First-principles data

## Ag₃Sc₂ [I4/mmm], (110) slab, slab thickness = 4.9 Å
LDA results
calculated bandgap: 0.00 eV

## BaCuSbSe3 [P21/m], (010) surface, 4.1 Å film
HISS results
calculated bandgap: 2.54 eV

## LaCN2F [Cmcm], (100) surface, 3.8 Å film
r2SCAN+SOC results
calculated bandgap: 3.74 eV

## zircon-type O₄VYb
PBEsol results
remark: doubtful
calculated bandgap: 0.00 eV
experiment: optical gap 3.79 eV (at an unstated temperature, by optical absorption, on a single crystal)

## B₄CaNb, slab cut parallel to the (11-20) plane, roughly 8 Å in thickness, outermost Ca sites occupied by Sr
optB88-vdW results
calculated bandgap: 0.00 eV

## CaSbSr [I4/mmm]
HSE12s results
calculated bandgap: 0.53 eV

## PuTe [Fm-3m], (110) surface, 6.5 Å film
HSEsol results
calculated bandgap: 0.00 eV

## Ca₃Se₄Sn [P4/mmm], (110) slab, slab thickness = 8.8 Å
PBEsol results
calculated bandgap: 0.81 eV

## WMo [P4/nmm]
HSE06 results
calculated bandgap: 0.00 eV

## YHOSe [P21/m], (010) surface, 17.8 Å film
HISS results
calculated bandgap: 3.66 eV

## HfAg4Zn5 [P4/mmm]
HSE06 results
calculated bandgap: 0.00 eV

## Al₂GaNi₄Y [R-3m], (10-10) slab, slab thickness = 3.5 Å
HSEsol results
calculated bandgap: 0.00 eV

## AlBaMgPd [R3m], (11-20) slab, slab thickness = 6.7 Å
r2SCAN results
calculated bandgap: 0.00 eV

## BrCs₂N₃ [P4/mbm]
TASK results
calculated bandgap: 5.86 eV

## scheelite-type CaO₄W, (101) slab, slab thickness = 14.2 Å
HISS results
calculated bandgap: 6.69 eV

## Co₂NiSe₄ [C2/m]
HSE06 results
calculated bandgap: 0.00 eV